triclinic Al5 Ba8 N3 O37 Si3 Sr8 Y8 (P1)
functional: HSE06
calculated band gap Eg: 4.16 eV

MoGe2 (C2/m)
functional: LDA
shear elastic modulus: 102 GPa
Young's modulus: 251 GPa

rhombohedral ordered CdTe0.5S0.5 (R3m)
functional: r2SCAN+rVV10
bulk elastic modulus: 50 GPa

cubic perovskite cesium magnesium fluoride, (211) face
functional: r2SCAN+rVV10
surface energy: 0.53 J/m²

rhombohedral Hf1 In4 S6 Se2 (R3m), Ag_i defect
functional: r2SCAN+rVV10
remark: may include the filling of a band
binding energy (BE) of one additional Ag atom: -0.39 eV

orthorhombic Mg9 Mn1 O10 (Cmmm)
functional: r2SCAN+U
highest magnetic moment on any atom: 4.14 μB
μ0M: 0.00 T
energy change from FM to the most stable non-FM ordering: -55 meV per magnetic atom

monoclinic Cu1 Rb1 S3 Zr1 (P2_1/m)
functional: HSE06
calculated direct band gap: 1.39 eV
calculated band gap including spin-orbit coupling: 1.33 eV
measured: Cu1 Rb1 S3 Zr1 (Cmcm): band gap 1.44 eV (diffuse reflectance)

orthorhombic O32 Sn12 Te1 Ti3 (Fmmm)
functional: r2SCANh
enthalpy of formation: -2.04 eV/atom

monoclinic O5 Ti2 V1 (C2/c)
functional: r2SCAN+U, Reuss's bound at 300 K
B_Reuss at room temperature at the r2SCAN+U level: 181.0 GPa

MgCd3Te4 (I-42m)
functional: HSE06 with spin-orbit coupling
Eg,dir − Eg (HSE06+SOC): 0.00 eV
Eg(HSE06) − Eg(HSE06+SOC): 0.30 eV

hexagonal B1 N2 O4 Rb2 Y3 (P6_3/mmc)
functional: PBEsol, at the ground state's structure
Ce(III) 5d level depth below EC (est.): 0.56 eV

monoclinic Mg4 N4 O1 Sr3 (P2/m)
functional: DD-r2SCANH with spin-orbit coupling
calculated band gap Eg: 3.53 eV

orthorhombic barium zinc oxysulfide (BaZnOS) (Cmcm), (010) face
functional: r2SCAN
surface energy: 0.51 J/m²

orthorhombic N5 Tl1 Zr3 (Cmcm)
functional: r2SCAN
volume per atom: 13.1 Å3/atom

tetragonal Al1 Pd40 Sc7 Sn8 (I4/mmm), (001) face
functional: r2SCAN
vacuum work function: 4.69 eV

brannerite-type manganese metavanadate (C2/m)
functional: r2SCAN+U
bulk elastic modulus: 81 GPa

triclinic La1 Na3 O6 (P1)
functional: DD-RSH-CAM with spin-orbit coupling
calculated band gap Eg: 7.61 eV

monoclinic La1 Mg1 O6 Sr1 Ta1 (P2_1)
functional: r2SCAN
shear elastic modulus: 84 GPa
Young's modulus: 212 GPa

monoclinic F7 Ge2 Nb1 O1 (Pc)
functional: QSGW
minimum vertical gap Eg,dir in qsGW: 7.39 eV

trigonal Be1 N2 Ti1 (P3m1), (01-12) face
functional: r2SCAN
surface energy: 1.46 J/m²

Y2Cu2O2(OH)SeS (R-3m)
functional: r2SCAN+D4
shear elastic modulus: 36 GPa
Young's modulus: 95 GPa

cubic Al1 Ru2 Si1 (Fm-3m)
functional: r2SCAN
total magnetic moment per atom: 0.00 μ_B/atom

chrysoberyl-type beryllium chromite, (011) face
functional: r2SCAN
remark: may be polar
surface energy: 2.03 J/m²

orthorhombic Al1 Cr2 O5 (Cmcm)
functional: r2SCAN
highest magnetic moment on any atom: 2.05 μB
μ0M: 0.71 T
abs(P(EF)): 100 %
energy change from FM to the most stable non-FM ordering: 7 meV per magnetic atom

monoclinic Mg4 Mn1 N6 Ta1 (C2/m), (10-2) face
functional: r2SCAN
surface energy: 0.87 J/m²

orthorhombic Nb1 Pd3 Te1 (Amm2), (001) face
functional: r2SCAN
ΔE_ads of undissociated H2S at the r²SCAN level: -0.11 eV

tetragonal Hf3 Pd4 Zr4 (P4/nmm)
functional: PBEsol
shear elastic modulus: 58 GPa
Young's modulus: 153 GPa

orthorhombic Ga1 I1 S1 (Pca2_1), (010) face
functional: r2SCAN+rVV10
E_vac − E_VBM: 6.40 eV

rhombohedral Pd4 Pt5 Sc5 Sn4 Zn1 (R3m), (11-20) face
functional: r2SCAN
surface energy: 1.18 J/m²

tetragonal O8 P1 Ta1 Y2 (I-4m2), Zr_Y defect
functional: the study of a defect in HSE06 (on r2SCAN's structures)
dopant donor ionisation energy from the conduction-band edge calculated with HSE06: 0.79 eV
HSE06 defect acceptor level above the VBM: 5.74 eV
HSE06 energy separation between the deepest defect level and the nearest band edge: 0.79 eV

NiGa2S4 (P-3m1)
functional: r2SCAN+rVV10
energy barrier for interlayer sliding: 1.50 meV Å⁻²
interlayer sliding barrier (at the harder gap if there are two): 1.50 meV Å⁻²

Cu4Ga3AlTe8 (C2)
functional: HSE06
calculated band gap Eg: 1.46 eV
measured: CuAl0.25Ga0.75Te2 (alloy, I-42d): band gap 1.34 eV (nanostructure)